{"compound": "ScNi₂Al₁₀", "space_group": "Cmcm", "method": "PBE", "largest spin moment on one atom [μB]": 0.000}
{"compound": "Si5C2Ge3", "space_group": "I-4m2", "method": "PBEsol", "volume [Å³ per atom]": 16.1}
{"compound": "Cd₃ZnTe₂Se₂", "space_group": "Amm2", "system": "ε_[001] = -1.2%, uniaxial", "method": "GLLB-SC", "hole mass (harmonic mean over directions) [m_e]": 0.210}
{"compound": "Li₂FeO₃", "space_group": "C2/m", "system": "(001) plane strained biaxially by -1%", "method": "PET-OMat-S (machine-learned potential)", "energy relative to the unstrained cell [meV/atom]": 1.511, "mean in-plane stress, positive in tension [GPa]": -2.788}
{"compound": "ZrCd", "space_group": "P4/nmm", "method": "PBE", "formation energy [eV per atom]": -0.12}
{"compound": "WTaC₂", "space_group": "P4/mmm", "method": "revPBE", "density of states within about 0.2 eV of the Fermi level [states/eV per atom]": 0.411, "mean Fermi velocity [10⁵ m/s]": 8.126}
{"compound": "B2NP", "space_group": "R3m", "system": "+1.6% uniaxial strain along [0001]", "method": "rev-vdW-DF2", "energy relative to the unstrained cell [meV/atom]": 3.972, "uniaxial stress, positive in tension [GPa]": 8.854}
{"compound": "Ga₂TeSe", "space_group": "P3m1", "method": "HSE06@PBE", "calculated smallest direct gap [eV]": 0.922, "measured": "GaTe0.5Se0.5 (alloy, monoclinic, C2/m): band gap 1.8 eV (nanostructure, photoluminescence)"}
{"compound": "GaAl₇P₈", "space_group": "Pm", "system": "ε_[010] = -2%, uniaxial", "method": "LDA", "electron effective mass [electron masses]": 0.32}
{"compound": "Al₈P₅As₃", "space_group": "Pm", "method": "PBE", "hole mass (harmonic mean over directions) [m_e]": 0.356}
{"compound": "HfGeO₄", "space_group": "I4₁/a", "method": "PET-OMAD-S+D3(BJ) (machine-learned potential)", "volume [Å³ per atom]": 10.1, "measured": "volume 10.34 Å³/atom (diffraction)"}
{"compound": "CdZnO₂", "space_group": "P4̄m2", "method": "PBEsol", "density [g/cm³]": 6.329, "mean distance to the nearest neighbour [Å]": 2.030, "lattice constant a [Å]": 3.355, "lattice constant c [Å]": 4.891, "mean distance from the O site to its 4 nearest neighbours [Å]": 2.080}
{"compound": "2H-WSe2", "space_group": "P63/mmc", "method": "PBE+D3(BJ)", "electron effective mass [electron masses]": 0.44}
{"compound": "EuPd₂Ge₂", "space_group": "P4/nmm", "method": "PET-OMat-S (machine-learned potential)", "lowest optical phonon at the zone centre (negative if imaginary) [cm⁻¹]": 54.64}
{"compound": "w-AlN", "system": "+2.25% [11̄00]/[0001] shear strain", "method": "GW (G0W0 from PBE)", "calculated band gap [eV]": 5.62, "measured": "unstrained AlN (wurtzite, P63mc): band gap 6.2 eV (298 K)"}
{"compound": "MgZn₄S₄Se", "space_group": "R3m", "system": "(0001) plane strained biaxially by +2.4%", "method": "HSE06", "calculated smallest direct gap [eV]": 2.860}
{"compound": "Hf2NTe", "space_group": "Pmm2", "method": "PBE", "mean distance to the nearest neighbour [Å]": 2.516, "lattice constant a [Å]": 3.267, "lattice constant b [Å]": 3.404, "lattice constant c [Å]": 6.494, "mean distance from the Te site to its 6 nearest neighbours [Å]": 2.901}
{"compound": "InScN₂", "space_group": "P4/mmm", "method": "PET-MAD-S 1.6 (machine-learned potential)", "bulk modulus [GPa]": 196}
{"compound": "MoWO4", "space_group": "Pc", "method": "SevenNet-l3i5 (machine-learned potential)", "remark": "doubtful: it relaxed to a cell whose proportions differ from the given one's by over 8%", "shear modulus (Hill average) [GPa]": 53.53, "Young's modulus (Hill average) [GPa]": 148.2, "Poisson's ratio (Hill average)": 0.384, "longitudinal speed of sound in a polycrystal [km/s]": 5.922, "transverse speed of sound in a polycrystal [km/s]": 2.567, "elastic Debye temperature [K]": 380.1}
{"compound": "RbLi₂CuS₂", "space_group": "P6̄m2", "method": "PBEsol", "calculated band gap [eV]": 0.00}
{"compound": "AuAlCl₄", "space_group": "R3̄m", "method": "LDA", "volume [Å³ per atom]": 19.7}
{"compound": "Fe₇Co₄Mn₃", "space_group": "P4/mmm", "method": "PBE", "formation energy [eV per atom]": 0.01}
{"compound": "hexagonal YAlO₃", "system": "+4.5% biaxial (112̄0) strain at constant perpendicular cell length", "method": "PBE", "energy relative to the unstrained cell [meV/atom]": 53.21, "mean in-plane stress, positive in tension [GPa]": 14.52}
{"compound": "BN", "space_group": "Fmm2", "system": "ε_[010] = +1%, uniaxial", "method": "vdW-DF-cx", "lowest optical phonon at the zone centre (negative if imaginary) [cm⁻¹]": 707.8}
{"compound": "HfTiN₂", "space_group": "P6̄m2", "method": "SevenNet-l3i5 (machine-learned potential)", "shear modulus (Hill average) [GPa]": 127.7, "Young's modulus (Hill average) [GPa]": 332.0, "elastic constant C11 [GPa]": 468.4, "elastic constant C12 [GPa]": 185.6, "elastic constant C13 [GPa]": 153.7, "elastic constant C33 [GPa]": 572.0}
{"compound": "SnGe3Cl8", "space_group": "P-6m2", "method": "PBE", "electron effective mass [electron masses]": 1.79}
{"compound": "rutile CoF₂", "method": "RPBE", "remark": "not the ground state", "volume [Å³ per atom]": 12.6, "measured": "volume 11.68 Å³/atom (diffraction)"}
{"compound": "Rb2TeCl6", "space_group": "Fm-3m", "method": "HSE06@PBE", "calculated smallest direct gap [eV]": 3.454}
{"compound": "B2 RuTi", "method": "PBEsol", "density of states within about 0.2 eV of the Fermi level [states/eV per atom]": 0.254, "mean Fermi velocity [10⁵ m/s]": 7.313, "shear modulus (Hill average) [GPa]": 116.3, "Young's modulus (Hill average) [GPa]": 299.4, "elastic constant C11 [GPa]": 447.9, "elastic constant C12 [GPa]": 127.8}
{"compound": "In₂GaAs₃", "space_group": "P3m1", "system": "ordered P3m1 structure with 17% unlike-atom pairs", "method": "LDA", "formation energy [eV per atom]": -0.21}
{"compound": "Ba₂TiNbO₆", "space_group": "P3̄m1", "method": "PBEsol", "density [g/cm³]": 5.748, "mean distance to the nearest neighbour [Å]": 2.189, "lattice constant a [Å]": 5.850, "lattice constant c [Å]": 4.985, "mean distance from the O site to its 2 nearest neighbours [Å]": 2.011}
{"compound": "Co₂PtAl", "space_group": "Pmmm", "system": "(100) plane strained biaxially by +0.8%", "method": "MACE-MPA-0 (machine-learned potential)", "volume [Å³ per atom]": 12.9}